formula & space group & case & measured & theory & remark & result \\
\hline
Mg4Nb2O9 & P-3c1 & - & - & revPBE & - & electronic permittivity 4.02 \\
Sm$_{2}$Mn$_{3}$Sb$_{4}$S$_{12}$ & C2/m & - & - & revTPSS & in its own antiferromagnetic order; 4f moments left out & net magnetic moment 0.0 μB/atom \\
defect chalcopyrite ZnGa$_{2}$Se$_{4}$ & - & - & a = 5.496, c = 10.99 Å (thiogallate) & optB86b-vdW & - & lattice constant a 5.552 Å; lattice constant c 10.954 Å \\
europium sulfide (Eu$_{3}$S$_{4}$) & I-43d & - & - & r2SCAN+D3 & - & spin moment of Eu 6.47 μB \\
brown phase BaNd$_{2}$CuO$_{5}$ & - & - & - & B3LYP & 4f moments left out & net magnetic moment 0.1 μB/atom \\
2-MnP$_{4}$ & - & based on the r2SCAN crystal structure & MnP4 (monoclinic 8-layer (8L), C2/c): band gap 0.28 eV (single crystal, thermal gap, twice the resistivity activation energy, resistivity vs temperature) & LC-ωPBE & - & calculated band gap 6.2 eV \\
iseite (Mn$_{2}$Mo$_{3}$O$_{8}$) & - & after r2SCAN+U structural relaxation & - & r2SCANh & - & calculated band gap 2.3 eV \\
YCd$_{4}$O(BO$_{3}$)$_{3}$ & Cm & - & - & BLYP & - & lattice constant a 8.113 Å; lattice constant b 16.182 Å; lattice constant c 3.558 Å; cell angle β 100.62 degrees \\
alpha-VIr & Cmmm & - & - & revPBE+D3 & - & spin moment of V 0.00 μB \\
rock-salt CaS & Fm-3m & - & zone-centre LO phonon 342 cm⁻¹ & r2SCAN+rVV10 & - & highest phonon at Γ with LO-TO splitting 355 cm⁻¹; LO phonon at Γ 355 cm⁻¹ \\
Heusler Fe$_{2}$MnSi & - & - & volume 10.92 Å³/atom (diffraction) & LAK & - & volume 13 Å³/atom \\
cobalt phosphide (CoP$_{2}$) & P2$_{1}$/c & - & a = 5.55, b = 5.54, c = 5.61 Å (powder, on the paper's own axes) & PBE+U & - & lattice constant a 5.556 Å; lattice constant b 5.563 Å; lattice constant c 5.616 Å; cell angle β 115.45 degrees \\